{"formula": "YAlO3", "sg": "R-3c", "xc": "DFT (r2SCAN)", "Voigt–Reuss–Hill shear modulus [GPa]": 125.8, "polycrystalline Young's modulus (Hill) [GPa]": 315.3, "Poisson's ratio from the Hill-averaged bulk and shear moduli": 0.253, "polycrystalline longitudinal sound velocity [km s⁻¹]": 8.399, "transverse elastic wave velocity in the polycrystal [km s⁻¹]": 4.829, "Debye temperature (elastic) [K]": 738.9, "experiment": "YAlO3 (perovskite structure, Pnma): longitudinal speed of sound 8.12 km/s (polycrystal), transverse speed of sound 4.57 km/s (polycrystal)"}
{"formula": "Na2Li2HfS2O2", "sg": "C2/m", "xc": "WC", "hole conductivity effective mass (directional harmonic mean) [m₀]": 0.636}
{"formula": "IrSn4", "sg": "Ccce", "case": "[001] axis strained uniaxially by +1%", "xc": "DFT (PBEsol)", "volume [A^3/atom]": 22.9, "experiment": "unstrained IrSn4 (I41/acd): volume 22.66 Å³/atom (diffraction)"}
{"formula": "Nb5V2", "sg": "I4/mmm", "case": "-2.4% biaxial strain parallel to (001)", "xc": "DFT (r2SCAN)", "remark": "doubtful: the average over energy may be far from the value at the Fermi level itself, and can even change the other way", "DOS near E_F (about ±0.2 eV) [states/eV per atom]": 1.426}
{"formula": "WN", "sg": "P63mc", "case": "wurtzite-type initial configuration", "xc": "DFT (PBEsol)", "theoretical E_gap [eV]": 0.00}
{"formula": "ZrTiMn2Co2", "sg": "Imm2", "xc": "DFT (r2SCAN)", "remark": "doubtful", "DOS near E_F (about ±0.4 eV) [states/eV per atom]": 0.907, "spin polarization ratio near the Fermi energy [%]": -9.20, "maximum local spin moment [μ_B]": 2.330}
{"formula": "Co4PtAl5", "sg": "P4/mmm", "xc": "MACE-MPA-0 (machine-learned potential)", "volume [A^3/atom]": 12.2}
{"formula": "CuNi2Se4", "sg": "C2/m", "xc": "PBEsol+DMFT", "maximum PM-phase persistent d-shell moment [μ_B]": 0.143, "highest instantaneous on-site magnetic moment of the d electrons [μ_B]": 1.093, "QP mass enhancement": 1.205}
{"formula": "ZnIr2Ge", "sg": "Fm-3m", "xc": "TM", "theoretical E_gap [eV]": 0.00}
{"formula": "AuFeIBr3", "sg": "P1", "xc": "HSE06+D3", "crystallographic density D_x [g/cm³]": 4.811, "average nearest-neighbor distance ⟨d_NN⟩ [Å]": 2.397, "lattice constant a [Å]": 5.898, "b lattice parameter [Å]": 6.246, "cell length c [Å]": 7.164, "d_avg (I site to first-shell neighbours) [Å]": 2.495}
{"formula": "Mg2Cu3SbO6", "sg": "R-3c", "case": "-2.4% biaxial strain parallel to (10-10)", "xc": "DFT (PBEsol)", "strain energy [meV per atom]": 15.80, "mean in-plane stress σ_∥ (positive = tensile) [GPa]": -8.473}
{"formula": "NbW4PtAl2", "sg": "Pm", "xc": "PET-OMAD-S (machine-learned potential)", "Voigt–Reuss–Hill shear modulus [GPa]": 92.21, "polycrystalline Young's modulus (Hill) [GPa]": 243.5, "Poisson's ratio from the Hill-averaged bulk and shear moduli": 0.320, "polycrystalline longitudinal sound velocity [km s⁻¹]": 4.918, "transverse elastic wave velocity in the polycrystal [km s⁻¹]": 2.529, "Debye temperature (elastic) [K]": 338.1}
{"formula": "AlZn2SbO6", "sg": "R3", "xc": "DFT (PBEsol)", "remark": "without LO-TO splitting", "highest optical phonon frequency at Γ [cm⁻¹]": 715}
{"formula": "MnFeIr2Co2In2", "sg": "P-4m2", "case": "ordering with P-4m2 symmetry, 100% of pairs unlike", "xc": "DFT (r2SCAN)", "DOS near E_F (about ±0.4 eV) [states/eV per atom]": 0.509, "spin polarization ratio near the Fermi energy [%]": -24.34, "maximum local spin moment [μ_B]": 3.702}
{"formula": "Y2Co4Si3P", "sg": "P4mm", "case": "[110] axis strained uniaxially by +1%", "xc": "DFT (PBEsol)", "total magnetic moment per atom [μB per atom]": 0.08}
{"formula": "CoCrCl6", "sg": "R-3", "xc": "SOGGA11", "total magnetic moment per atom [μB per atom]": 0.12}